Compound & Symmetry & Case & Theory & Result & measured \\
\hline
CaCd2P2 & P-3m1 & at 1.5 GPa & PBEsol & (V − V$_0$)/V$_0$ -2.235 % & - \\
TiWAl & Fmm2 & -2.4% uniaxial strain along [010] & PW91 & electronic density of states near the Fermi level (within about 0.2 eV) 0.853 states/eV per atom; energy relative to the unstrained structure 6.829 meV atom⁻¹; uniaxial tensile stress (negative in compression) -5.455 GPa & - \\
PbGe4S5 & I4/mmm & - & PBEsol & cell length a 3.885 angstrom; c 27.51 angstrom; theoretical density 5.262 g/cm³; mean nearest-neighbour (NN) spacing 2.559 angstrom & - \\
MgZnO2 & P3m1 & -3% uniaxial strain along [0001], other dimensions held & HSE06@PBE & computed lowest direct bandgap 3.597 eV & MgZnO2 (alloy, P63mc): band gap = 4.5 eV (film) \\